Ta₂CrMo₂Fe (C2/m)
functional: SevenNet-0 (machine-learned potential)
transverse sound velocity v_t of the polycrystalline aggregate: 1.960 km s⁻¹
elastic-constant Debye temperature T_D: 266.4 K

Ga₄NP₃ (Cm), S at the P position (SP) (site 6 of 6), 1 out of 12
functional: HSE06
calculated widest gap in the density of states around E_F: 1.267 eV
calculated HOMO-LUMO gap: 0.000 eV

Fe₁₅PdB₈ (Imm2)
functional: HSEsol
DOS near E_F (about ±0.4 eV): 0.292 states/eV per atom
spin polarization near the Fermi level: -21.11 %
largest local magnetic moment (spin contribution): 2.905 μB

Al₃P₂As (P2₁), C at the P position (CP) (site 2 of 2), 1 out of 16
functional: LDA
remark: doubtful: it includes the strain energy of another functional's geometry
substitution energy E_sub: 2.5 eV

cesium magnesium iodide (CsMgI₃) (P6₃/mmc), (101̄0) facet, d_slab = 7.0 Å
functional: HSE06
ionization energy: 6.0 eV

Fe3Al2Si3 (P-1)
functional: HSE06
unit-cell parameter a: 4.529 angstrom
b-axis length: 6.246 angstrom
lattice constant c: 7.356 angstrom
experimental value: a = 4.651, b = 6.326, c = 7.499 Å (X-ray diffraction, on the paper's own axes)

LiCuAlGaSe₄ (I4̄)
functional: PET-MAD-S 1.6 (machine-learned potential)
B_0: 52 GPa

skutterudite rhodium triphosphide, S at the P position (SP), 1 out of 24
functional: rMS-RPBEl
DOS near E_F (about ±0.4 eV): 0.255 states/eV per atom

ScPtNiSn(110) (F4̄3m), d_slab = 4.5 Å
functional: HSE06
DOS near E_F (about ±0.2 eV): 0.511 states/eV per atom

GdNiO3 (Pnma), (100) surface, 5.5 Å film
functional: PBEsol+DMFT
remark: 4f levels left out
calculated band gap E_g: 0.5 eV

TiNbMo₁₄ (Cmmm), neutral Mo-site vacancy (VMo) (site 6 of 6), 32-atom supercell
functional: r2SCAN-L
DOS near E_F (about ±0.4 eV): 0.652 states/eV per atom

ZrPS(100) (P4/nmm), d_slab = 8.9 Å
functional: mBEEF
DOS near E_F (about ±0.2 eV): 0.492 states/eV per atom

Ca₂Pt₄NiGe₃ (P4̄m2), neutral C interstitial (Cᵢ), 30-atom supercell
functional: r2SCAN
DOS near E_F (about ±0.4 eV): 0.520 states/eV per atom

ordered TlO₃Br₀.₅Cl₀.₅ (R3m)
functional: HSE12
hole effective mass m_h* harmonically averaged over directions: 1.253 mₑ

Cu2ZrS3 (C2/m), (001) surface, 12.8 Å film
functional: HSE06
calculated minimum direct energy gap: 1.455 eV

LaYAl₂O₆ (Imm2), neutral Y-site vacancy (VY), 40-atom supercell
functional: PBEsol
remark: doubtful: the moment doesn't fit the electron count, so bands are partly filled on this k-mesh
net μ_spin per cell: 2.87 μB
largest local magnetic moment (spin contribution): 0.241 μB

Hf₄NbCN₄ (R3m), neutral Hf-site vacancy (VHf) (site 4 of 4), 30-atom supercell
functional: LDA
DOS near E_F (about ±0.4 eV): 0.270 states/eV per atom

Ti₂Pd₂In(100) (P4/mbm), d_slab = 7.4 Å
functional: SOGGA
WF: 4.0 eV

YPo(001) (Fm3̄m), d_slab = 9.4 Å
functional: r2SCAN+rVV10
specific surface energy: 0.5 J/m2

HNiOCl(010) (R3m), d_slab = 4.9 Å
functional: PBEsol
specific surface energy: 0.5 J/m2

RuPtNi2 (P4/mmm), (110) surface, 7.4 Å film
functional: LDA
WF: 5.5 eV

HfAu₂Al(101̄0) (P6₃/mmc), d_slab = 3.8 Å
functional: r2SCAN
average nearest-neighbour interatomic distance: 2.682 angstrom
slab thickness d between the centres of the outermost atoms: 3.109 angstrom
shortest nearest-neighbor distance: 2.655 angstrom

BaAuO₂(112̄0) (P6₃/mmc), d_slab = 6.3 Å
functional: PBEsol
remark: doubtful: a missing or small moment may come from starting with too little spin, or none
DOS near E_F (about ±0.2 eV): 1.644 states/eV per atom

PtPdCu2 (Fm-3m), (110) surface, 8.4 Å film
functional: HSE06
remark: doubtful: it includes the strain energy of another functional's geometry
specific surface energy: 1.5 J/m2